With r2SCAN, we obtain for MgAg2SiSSe3 (space group Cm) an energy of formation of -0.64 eV per atom.

With r2SCAN, we obtain for CSi3 (space group P3m1) a volume of 14.7 Å³ per atom.

Calculations on LuPd4In (space group F-43m) with SevenNet-0 (machine-learned potential) yield an energy of formation of -0.66 eV per atom.

Experimentally, VN (Fm-3m) has a Poisson's ratio of 0.256 (film, VRH average of measured elastic constants). With r2SCAN, we obtain for WC-type VN an elastic constant C33 of 960.9 GPa, an elastic constant C44 of 282.8 GPa, a highest zone-centre vibration of the computed cell of 640.5 cm⁻¹, a Poisson's ratio (Hill average) of 0.191, a longitudinal speed of sound in a polycrystal of 10.71 km/s and a transverse speed of sound in a polycrystal of 6.622 km/s.

With HSE06, we obtain for MgSn2Se2Te (space group P3m1) (remark: doubtful: it includes the strain energy of another functional's geometry) an energy of formation of -0.60 eV per atom.

Calculations on VMoP2 (space group P-3m1) with HSE06 yield a volume of 13.4 Å³ per atom.

With r2SCAN, we obtain for Mg2CuAlSe4 (space group I-42m) (+1.5% biaxial strain in the (100) plane) an energy relative to the unstrained cell of 2.046 meV/atom and a mean in-plane stress, positive in tension of 0.903 GPa.

Calculations on TiNbRu (space group I4mm) with LDA (remark: doubtful: it includes the strain energy of another functional's geometry) yield an energy of formation of -0.40 eV per atom.